Computed values

At the r2SCAN level, MgHgZn2S4 (P3m1) shows a calculated smallest direct gap of 1.417 eV. According to HSE06, YAuTe2 (yttrium gold telluride) (R-3m) has a calculated smallest direct gap of 2.277 eV, a hole mass (harmonic mean over directions) of 0.323 m_e, a shear modulus (Hill average) of 8.09 GPa, a Young's modulus (Hill average) of 22.64 GPa and a Poisson's ratio (Hill average) of 0.400. At the GLLB-SC level, cubic perovskite BaZrS3 shows a calculated smallest direct gap of 1.920 eV. In experiments on BaZrS3 (Pnma), the band gap is 1.92 eV (single crystal, 295 K, band-to-band photoluminescence). At the GW (G0W0 from HSE06) level, C4S6 (P2_1/c) shows a calculated smallest direct gap of 3.184 eV. According to WC, LuSc2Ga2N5 (R-3m) has a calculated smallest direct gap of 1.456 eV. At the r2SCAN level, rutile SnO2 ((100) biaxial strain, ε_∥ = -3.6%, ε_⊥ = 0) shows a calculated smallest direct gap of 2.799 eV. In the lab, unstrained SnO2 (rutile, P42/mnm) shows a band gap of 3.5 eV. According to LDA, Ag2CuTaTe4 (silver copper tantalum telluride) (P-42m) has a calculated smallest direct gap of 1.567 eV. According to r²SCAN+D3(BJ), Mg2SnO4 (Cmc21) (at 5 GPa) has a calculated smallest direct gap of 3.810 eV.